DFT results

AlGa₂InO₆ [R3, No. 146], -4.5% biaxial strain in the (0001) plane
functional: DFT-PBEsol
lattice parameter a: 4.850 angstrom
lattice parameter c: 14.14 angstrom
volumetric mass density: 6.524 g/cm3
average nearest-neighbor distance: 1.894 angstrom
minimum distance from O to its nearest neighbors: 1.867 angstrom
longest center-to-vertex distance in the O coordination polyhedron: 2.230 angstrom

AlInB₂N₄ [Pm, No. 6], +1% biaxial strain in the (010) plane
functional: PET-OMat-S (machine-learned potential)
strain energy: 2.726 meV atom⁻¹
direction-averaged in-plane stress σip (positive for tension): 4.087 GPa

ordered W₀.₇₅Mo₀.₂₅O₃ [Pmm2, No. 25], -3% biaxial strain in the (001) plane
functional: PET-OMat-S (machine-learned potential)
strain energy: 35.85 meV atom⁻¹
direction-averaged in-plane stress σip (positive for tension): -13.08 GPa

Ga₂NAs [P4̄m2, No. 115]
functional: SevenNet-l3i5+D3(BJ) (machine-learned potential)
remark: doubtful: it relaxed to a cell whose proportions differ from the given one's by over 8%
formation energy per atom: -0.14 eV/atom

BP (boron phosphide) [P6̄m2, No. 187], +1% biaxial strain in the (0001) plane
functional: LDA (VWN)
remark: doubtful: the k-points may have missed a band edge, or a crossing of bands
theoretical electronic band gap: 0.58 eV
experimental value: unstrained BP (F-43m): band gap = 2.1 eV (indirect)

ordered Ge₀.₅Si₀.₅O₂ [C2, No. 5], C2 order with 38% unlike pairs
functional: PBEsol+D3(BJ)
remark: doubtful: it includes the strain energy of another functional's geometry
total energy with respect to the C2 configuration with 75% unlike-atom pairs: -7.518 meV atom⁻¹

Cu₂MgSiO₄ [P3̄m1, No. 164]
functional: DFT-PBE
lattice parameter a: 2.948 angstrom
lattice parameter c: 11.67 angstrom
volumetric mass density: 4.601 g/cm3
average nearest-neighbor distance: 1.857 angstrom

ordered Hf₀.₇₅Zr₀.₂₅O₂ [Amm2, No. 38], +1.6% uniaxial strain along [100], other dimensions held
functional: HSE06@PBE
theoretical electronic band gap: 6.29 eV

L12 Ni3Fe [Pm-3m]
functional: revPBE
electronic DOS in a window of about ±0.2 eV centered on the Fermi energy: 0.732 states/eV per atom
DOS spin polarization near EF: -58.87 %
maximum site-projected spin moment: 2.921 Bohr magnetons
experimental value: ordered moment = 2.99 μB (Cu3Au type, for Fe, ordered state)

Al₇Ni [I4/mmm, No. 139], +1.2% biaxial strain in the (001) plane
functional: DFT-PBEsol
out-of-plane strain normal to (001): -0.507 %

hexagonal nickel selenide, +2% biaxial strain in the (0001) plane
functional: DFT-PBEsol
volume: 15.1 Å³/atom
experimental value: unstrained NiSe (P63/mmc): volume = 15.55 Å³/atom (diffraction)

Ca3VO4 [Pm-3m]
functional: DFT-PBEsol
volume: 12.4 Å³/atom

Li₃Au [Pm3̄m, No. 221]
functional: DFT-PBEsol
volumetric mass density: 5.998 g/cm3
average nearest-neighbor distance: 2.773 angstrom
lattice parameter a: 3.921 angstrom
average nearest-neighbor distance at the 12-coordinate Li site: 2.773 angstrom

SnZrSe₄, 2D sheet
functional: hybrid DFT (HSE06)
remark: doubtful: so small a gap may close between the k-points
theoretical electronic band gap: 0.09 eV

CrCuSr₂F₁₀ [P1̄, No. 2]
functional: DFT (r2SCAN)
maximum site-projected spin moment: 2.550 Bohr magnetons

α-Ta2C [P-3m1], at 15 GPa
functional: DFT-PBE
volume change: -5.055 %